First-principles data

| Crystal | Symmetry | System | Functional | Remark | Result | experiment |
|---|---|---|---|---|---|---|
| Al$_2$Ga$_3$InP$_6$ | Pmm2, No. 25 | - | PET-OMAD-S (machine-learned potential) | - | formation energy -0.41 eV/atom | - |
| FeNaS$_3$ | R-3, No. 148 | - | vdW-DF3-opt1 | - | volume 18.5 Å³/atom | - |
| ordered In$_{0.5}$Al$_{0.5}$P$_{0.75}$Sb$_{0.25}$ | Cm, No. 8 | - | PBEsol | - | calculated band gap 0.66 eV | - |
| scandium orthoniobate | I4$_1$/a, No. 88 | - | HSE06 | - | calculated band gap 5.06 eV | ScNbO4 (monoclinic wolframite-type, P2/c): band gap = 4.8 eV (powder, UV-vis diffuse reflectance) |
| CsCl-type PdLi | Pm-3m | - | SevenNet-0 (machine-learned potential) | without LO-TO splitting | highest zone-center phonon frequency 318 cm-1 | - |
| ordered In$_{0.2}$Ga$_{0.8}$Sb | I-4m2, No. 119 | - | SevenNet-l3i5 (machine-learned potential) | - | elastic constant C44 19.14 GPa; Poisson's ratio (Hill average) 0.244; Vickers hardness (empirical estimate) 2.415 GPa; longitudinal speed of sound in a polycrystal 2.965 km/s; transverse speed of sound in a polycrystal 1.725 km/s; elastic Debye temperature 181.4 K | - |
| Ag$_2$Zn$_4$La | I4/mmm, No. 139 | - | r2SCAN | - | formation energy -0.24 eV/atom | - |
| MoTiC | Pmn2$_1$, No. 31 | - | WC | doubtful: it includes the strain energy of another functional's geometry | formation energy -0.58 eV/atom | - |
| ordered InSbS$_{1.5}$Te$_{1.5}$ | R-3m, No. 166 | - | TM | doubtful | density of states within about 0.2 eV of the Fermi level 0.242 states/eV per atom | - |
| MgBaAsBr | P4/nmm, No. 129 | - | DD-RSH-CAM | - | calculated band gap 2.07 eV | - |
| SnYCsCl$_6$ | P312, No. 149 | -0.75% biaxial strain parallel to (0001) | r2SCAN | - | volume 37.9 Å³/atom | - |
| Li$_2$CaSiSTe$_3$ | Cm, No. 8 | - | PBEsol | - | bulk modulus 24 GPa | - |
| In$_2$Sc$_6$O | Fm-3m, No. 225 | - | vdW-DF2 | - | density of states within about 0.2 eV of the Fermi level 1.288 states/eV per atom | - |
| stannite-type InMn$_2$CuSe$_4$ | I-42m, No. 121 | - | SevenNet-0 (machine-learned potential) | without LO-TO splitting | highest zone-center phonon frequency 194 cm-1 | - |
| tungsten triselenide | Im-3, No. 204 | - | GAM | - | volume 23.8 Å³/atom | - |
| Pt$_3$Rh | Pmmm, No. 47 | - | SCAN+rVV10 | - | density of states within about 0.2 eV of the Fermi level 1.645 states/eV per atom; mean Fermi velocity 3.631 10⁵ m/s; energy relative to the Pm-3m structure 4.19 meV/atom | - |
| ordered AgBTe$_{1.5}$Se$_{0.5}$ | C2, No. 5 | - | PBEsol | - | bulk modulus 62 GPa | - |
| cubic antiperovskite SnSr$_3$O | - | - | HISS+SOC | - | calculated smallest direct gap 0.205 eV | - |
| SrSiAs$_2$ | I-42d, No. 122 | - | LDA | doubtful: it includes the strain energy of another functional's geometry | formation energy -0.62 eV/atom | - |
| boron nitride | F-43m, No. 216 | +1.6% biaxial strain parallel to (110) | mBJ | - | calculated smallest direct gap 9.835 eV | BN (hexagonal (layered), P63/mmc): smallest direct gap = 6.42 eV (film, 300 K, photocurrent excitation spectroscopy) |
| PtCoGe | F-43m, No. 216 | - | PET-OMat-S (machine-learned potential) | - | formation energy -0.19 eV/atom | - |
| VWSi$_2$ | P4mm, No. 99 | - | PBEsol | - | phonon-limited resistivity at 300 K 25.0 μΩ cm | - |
| SiO2 | C2 | -2.4% biaxial strain in the (010) plane | HSE06 | - | volume 14.8 Å³/atom | unstrained SiO2 (P3221): volume = 12.55 Å³/atom (diffraction) |
| ZnWNb$_2$ | P4/mmm, No. 123 | - | PBEsol | - | density of states within about 0.4 eV of the Fermi level 0.542 states/eV per atom | - |